{"formula": "rhombohedral intermetallic Cs2K2ZnBi2", "sg": "R-3m", "xc": "N12", "polycrystalline shear modulus in the Voigt-Reuss-Hill approximation [GPa]": 4.98, "Hill Young's modulus EH [GPa]": 12.64, "single-crystal elastic constant C11 [GPa]": 16.12, "single-crystal elastic constant C12 [GPa]": 6.04, "single-crystal elastic constant C13 [GPa]": 2.71}
{"formula": "tetragonal beryllium copper lead sulfide (BeCu2PbS4)", "sg": "I-42m", "xc": "SevenNet-0 (machine-learned potential)", "polycrystalline shear modulus in the Voigt-Reuss-Hill approximation [GPa]": 18.64, "Hill Young's modulus EH [GPa]": 51.68, "single-crystal elastic constant C11 [GPa]": 99.17, "single-crystal elastic constant C12 [GPa]": 70.94, "single-crystal elastic constant C13 [GPa]": 66.88, "single-crystal elastic constant C33 [GPa]": 81.96}
{"formula": "tetragonal intermetallic Pd5Ag4", "sg": "I4/mmm", "xc": "EAM (force field)", "polycrystalline shear modulus in the Voigt-Reuss-Hill approximation [GPa]": 39.21, "Hill Young's modulus EH [GPa]": 108.0, "single-crystal elastic constant C11 [GPa]": 208.8, "single-crystal elastic constant C12 [GPa]": 94.56, "single-crystal elastic constant C13 [GPa]": 132.8, "single-crystal elastic constant C33 [GPa]": 178.9}
{"formula": "monoclinic intermetallic NiAu6In2", "sg": "C2/m", "xc": "SevenNet-l3i5 (machine-learned potential)", "polycrystalline shear modulus in the Voigt-Reuss-Hill approximation [GPa]": 4.05, "Hill Young's modulus EH [GPa]": 11.99, "polycrystalline Poisson's ratio ν (Hill average)": 0.482, "polycrystalline longitudinal elastic wave velocity vl [km s⁻¹]": 2.784, "polycrystalline transverse sound velocity [km s⁻¹]": 0.521, "Debye temperature from elastic constants [K]": 67.44}
{"formula": "tetragonal Fe4Mn2SiGe", "sg": "P4/mmm", "xc": "SevenNet-0 (machine-learned potential)", "polycrystalline shear modulus in the Voigt-Reuss-Hill approximation [GPa]": 65.46, "Hill Young's modulus EH [GPa]": 178.1, "single-crystal elastic constant C11 [GPa]": 342.3, "single-crystal elastic constant C12 [GPa]": 102.1, "single-crystal elastic constant C13 [GPa]": 192.8, "single-crystal elastic constant C33 [GPa]": 247.1}
{"formula": "SrSbO3", "sg": "C2/m", "xc": "DFT-LDA", "polycrystalline shear modulus in the Voigt-Reuss-Hill approximation [GPa]": 45.55, "Hill Young's modulus EH [GPa]": 123.2, "polycrystalline Poisson's ratio ν (Hill average)": 0.352, "polycrystalline longitudinal elastic wave velocity vl [km s⁻¹]": 5.753, "polycrystalline transverse sound velocity [km s⁻¹]": 2.746}
{"formula": "monoclinic Al2MgSe2Te2", "sg": "C2", "xc": "r²SCAN", "polycrystalline shear modulus in the Voigt-Reuss-Hill approximation [GPa]": 19.03, "Hill Young's modulus EH [GPa]": 48.24, "polycrystalline Poisson's ratio ν (Hill average)": 0.267, "polycrystalline longitudinal elastic wave velocity vl [km s⁻¹]": 3.872, "polycrystalline transverse sound velocity [km s⁻¹]": 2.182}
{"formula": "rhombohedral intermetallic Mo2W5", "sg": "R-3m", "xc": "EAM (force field)", "polycrystalline shear modulus in the Voigt-Reuss-Hill approximation [GPa]": 147.5, "Hill Young's modulus EH [GPa]": 379.1, "single-crystal elastic constant C11 [GPa]": 488.7, "single-crystal elastic constant C12 [GPa]": 195.0, "single-crystal elastic constant C13 [GPa]": 197.0, "single-crystal elastic constant C33 [GPa]": 489.2}
{"formula": "tetragonal calcium lead oxide (Ca4PbO5)", "sg": "I4", "xc": "SevenNet-0 (machine-learned potential)", "polycrystalline shear modulus in the Voigt-Reuss-Hill approximation [GPa]": 49.12, "Hill Young's modulus EH [GPa]": 124.1, "single-crystal elastic constant C11 [GPa]": 157.6, "single-crystal elastic constant C12 [GPa]": 61.75, "single-crystal elastic constant C13 [GPa]": 56.17, "single-crystal elastic constant C33 [GPa]": 128.9}
{"formula": "Mn2InN", "sg": "P63/mmc", "xc": "SevenNet-0 (machine-learned potential)", "remark": "not the ground state", "polycrystalline shear modulus in the Voigt-Reuss-Hill approximation [GPa]": 25.29, "Hill Young's modulus EH [GPa]": 68.69, "single-crystal elastic constant C11 [GPa]": 171.4, "single-crystal elastic constant C12 [GPa]": 102.9, "single-crystal elastic constant C13 [GPa]": 42.15, "single-crystal elastic constant C33 [GPa]": 86.35}
{"formula": "monoclinic BiSr2AsO2Te3", "sg": "Cm", "xc": "SevenNet-l3i5 (machine-learned potential)", "polycrystalline shear modulus in the Voigt-Reuss-Hill approximation [GPa]": 14.50, "Hill Young's modulus EH [GPa]": 35.94, "polycrystalline Poisson's ratio ν (Hill average)": 0.239, "polycrystalline longitudinal elastic wave velocity vl [km s⁻¹]": 2.695, "polycrystalline transverse sound velocity [km s⁻¹]": 1.577, "Debye temperature from elastic constants [K]": 172.2}
{"formula": "orthorhombic cadmium mercury telluride (Cd3Hg2Te5)", "sg": "Imm2", "xc": "PET-OMAD-S (machine-learned potential)", "polycrystalline shear modulus in the Voigt-Reuss-Hill approximation [GPa]": 11.60, "Hill Young's modulus EH [GPa]": 31.70, "polycrystalline Poisson's ratio ν (Hill average)": 0.366, "polycrystalline longitudinal elastic wave velocity vl [km s⁻¹]": 2.876, "polycrystalline transverse sound velocity [km s⁻¹]": 1.322, "Debye temperature from elastic constants [K]": 136.3}
{"formula": "orthorhombic intermetallic FeCoPtAu5", "sg": "Pmm2", "xc": "PET-OMat-S (machine-learned potential)", "polycrystalline shear modulus in the Voigt-Reuss-Hill approximation [GPa]": 28.22, "Hill Young's modulus EH [GPa]": 79.60, "polycrystalline Poisson's ratio ν (Hill average)": 0.410, "polycrystalline longitudinal elastic wave velocity vl [km s⁻¹]": 3.346, "polycrystalline transverse sound velocity [km s⁻¹]": 1.304, "Debye temperature from elastic constants [K]": 174.0}
{"formula": "trigonal Al2Ga4As3P3", "sg": "P3m1", "xc": "PET-OMAD-S (machine-learned potential)", "polycrystalline shear modulus in the Voigt-Reuss-Hill approximation [GPa]": 39.98, "Hill Young's modulus EH [GPa]": 101.3, "single-crystal elastic constant C11 [GPa]": 134.6, "single-crystal elastic constant C12 [GPa]": 46.85, "single-crystal elastic constant C13 [GPa]": 36.92, "single-crystal elastic constant C33 [GPa]": 141.5}
{"formula": "ceria (cerium dioxide)", "xc": "rVV10+U", "polycrystalline shear modulus in the Voigt-Reuss-Hill approximation [GPa]": 74.57, "Hill Young's modulus EH [GPa]": 196.9, "single-crystal elastic constant C11 [GPa]": 344.8, "single-crystal elastic constant C12 [GPa]": 101.1, "single-crystal elastic constant C44 [GPa]": 53.07, "measured": "shear modulus = 82.7 GPa (cubic fluorite, ceramic, ultrasonic shear sound speed and XRD density), Young's modulus = 249 GPa (fluorite, polycrystal, 298 K), C11 = 403 GPa (fluorite, single crystal, 298 K), C12 = 105 GPa (Brillouin scattering), C44 = 60 GPa (fluorite, single crystal, 298 K)"}
{"formula": "rhombohedral Zn3Cd2S3Se2", "sg": "R3m", "xc": "SevenNet-l3i5 (machine-learned potential)", "polycrystalline shear modulus in the Voigt-Reuss-Hill approximation [GPa]": 18.29, "Hill Young's modulus EH [GPa]": 49.56, "single-crystal elastic constant C11 [GPa]": 81.09, "single-crystal elastic constant C12 [GPa]": 45.73, "single-crystal elastic constant C13 [GPa]": 38.90, "single-crystal elastic constant C33 [GPa]": 102.5}